Simulation summary

HSE06 hybrid DFT gives CdInAlSe4 (I-4) a theoretical widest gap in the density of states around EF of 2.365 eV and a theoretical energy separation between the highest filled and lowest empty states of 2.365 eV.

revM06 predicts that the neutral point defect As_P (site 1 of 2) in Al₇P₄As₃ (P1, no. 1) (28-atom cell) has a theoretical widest gap in the density of states around EF of 3.460 eV and a theoretical energy separation between the highest filled and lowest empty states of 3.460 eV.

rVV10 predicts that W₂S₃Se (Pc, no. 7) has a theoretical widest gap in the density of states around EF of 0.940 eV and a theoretical energy separation between the highest filled and lowest empty states of 0.940 eV.

HSE12s predicts that the point defect F_O (site 2 of 2) in sodium ferrite (NaFeO₂) (Pc, no. 7) (1 in 16) has a theoretical widest gap in the density of states around EF of 3.233 eV, a theoretical energy separation between the highest filled and lowest empty states of 3.233 eV, a total spin moment ms of the cell of 1 Bohr magnetons and a maximum site-projected spin moment of 4.042 Bohr magnetons.

r²SCANh gives the point defect Sn_Ge in cesium hexafluorogermanate (Cs₂GeF₆) (Fm3̄m, no. 225) (1 in 4) a theoretical widest gap in the density of states around EF of 7.932 eV and a theoretical energy separation between the highest filled and lowest empty states of 7.932 eV.

HSE06+D3(BJ) predicts that the neutral point defect V_Se in β-indium monoselenide (32-atom cell) has a theoretical widest gap in the density of states around EF of 0.836 eV and a theoretical energy separation between the highest filled and lowest empty states of 0.836 eV. Experimentally, undoped InSe (P63/mmc) has a band gap of 1.34 eV (12 K, photoluminescence).

HISS gives a sheet of ZrTi2Se6 (remark: doubtful) a theoretical widest gap in the density of states around EF of 0.984 eV and a theoretical energy separation between the highest filled and lowest empty states of 0.984 eV.

HSE06 hybrid DFT gives a neutral O vacancy (next to 1 Ta and 2 V) in VTaO4 (P2/c) (24-atom cell) (remark: doubtful) a theoretical widest gap in the density of states around EF of 1.192 eV.

HSE06 hybrid DFT gives AgAlO2 (Pna21) a theoretical widest gap in the density of states around EF of 2.375 eV and a theoretical energy separation between the highest filled and lowest empty states of 2.375 eV. In the lab, AgAlO2 (Pna21) shows a band gap of 2.95 eV (orthorhombic β).

HSEsol predicts that γ-gallium(II) selenide has a theoretical widest gap in the density of states around EF of 1.732 eV and a theoretical energy separation between the highest filled and lowest empty states of 1.732 eV. Experiment gives it a band gap of 2.1 eV (Photoluminescence).

HSE06+D3(BJ) gives a neutral Te vacancy (3-fold site) in β-TeI (C2/m) (24-atom cell) a theoretical widest gap in the density of states around EF of 1.279 eV and a theoretical energy separation between the highest filled and lowest empty states of 1.279 eV. Experiment gives undoped TeI (β, C2/m) a band gap of 0.78 eV (single crystal, thermal gap from conductivity, electrical conductivity vs temperature).

DFT (PBEsol) gives a neutral V vacancy (site 1 of 2) in Na2SVO4F3 (P-1) (44-atom cell) (remark: doubtful) a theoretical widest gap in the density of states around EF of 0.517 eV.

HISS gives orthorhombic calcium metagermanate perovskite a theoretical widest gap in the density of states around EF of 5.086 eV and a theoretical energy separation between the highest filled and lowest empty states of 5.086 eV.

HSE06+D3(BJ) predicts that cinnabar (mercuric sulfide) (P3₂21, no. 154) has a theoretical widest gap in the density of states around EF of 2.295 eV and a theoretical energy separation between the highest filled and lowest empty states of 2.295 eV. Experiment gives it a band gap of 2.1 eV (red HgS).

GW (G0W0@r²SCAN) gives cuprite dicopper oxide a theoretical widest gap in the density of states around EF of 1.263 eV and a theoretical energy separation between the highest filled and lowest empty states of 1.263 eV. In the lab, it shows a band gap of 2.06 eV (cuprite).

HSE03 predicts that the point defect In_Tl in TlGaO₂ (thallium gallium oxide) (Ima2, no. 46) (1 in 8) has a theoretical widest gap in the density of states around EF of 2.368 eV and a theoretical energy separation between the highest filled and lowest empty states of 2.368 eV.

DSH gives the neutral point defect V_O (next to 2 Zr) in Ba₂ZrSnO₆ (barium zirconium tin oxide) (P4/mmm, no. 123) (30-atom cell) a theoretical widest gap in the density of states around EF of 3.940 eV and a theoretical energy separation between the highest filled and lowest empty states of 2.102 eV. Measurements on undoped BaZr0.5Sn0.5O3 (alloy, Pm-3m) find a band gap of 4.2 eV (UV-vis diffuse reflectance at room temperature).

r2SCAN meta-GGA gives the point defect Ti_Ga in wurtzite gallium(III) arsenide (P6₃mc, no. 186) (1 in 24) a theoretical widest gap in the density of states around EF of 0.644 eV and a theoretical energy separation between the highest filled and lowest empty states of 0.000 eV. Measurements on undoped GaAs (phase not stated) find a band gap of 1.4 eV (n+ layer, rounded value).

DD-RSH-CAM predicts that Cs₂KRhCl₆ (cesium potassium rhodium chloride) (Fm3̄m, no. 225) has a theoretical widest gap in the density of states around EF of 6.109 eV and a theoretical energy separation between the highest filled and lowest empty states of 6.109 eV.

TPSSh gives the neutral point defect Oᵢ in Ta₃VN₄ (tantalum vanadium nitride) (P6̄m2, no. 187) (32-atom cell) a theoretical widest gap in the density of states around EF of 0.324 eV and a theoretical energy separation between the highest filled and lowest empty states of 0.324 eV.

HSE06 hybrid DFT predicts that Sn₂GeSi₉ (Pmm2, no. 25) has a theoretical widest gap in the density of states around EF of 0.521 eV and a theoretical energy separation between the highest filled and lowest empty states of 0.521 eV.

r2SCAN meta-GGA predicts that the point defect N_O (next to 3 Sc and 1 Zn) in ScZnGaO₄ (scandium zinc gallium oxide) (R3m, no. 160) (1 in 16) has a theoretical widest gap in the density of states around EF of 2.227 eV and a theoretical energy separation between the highest filled and lowest empty states of 0.000 eV.

MN12-SX gives Ga substituting for Tl in AuTlBr4 (C2/m) (12.5% Ga) a theoretical widest gap in the density of states around EF of 1.777 eV and a theoretical energy separation between the highest filled and lowest empty states of 1.777 eV.

r²SCAN0 predicts that the neutral point defect Nᵢ in BaLaNO (Pmc2₁, no. 26) (32-atom cell) has a theoretical widest gap in the density of states around EF of 2.305 eV, a theoretical energy separation between the highest filled and lowest empty states of 2.305 eV, a total spin moment ms of the cell of 1 Bohr magnetons and a maximum site-projected spin moment of 0.210 Bohr magnetons.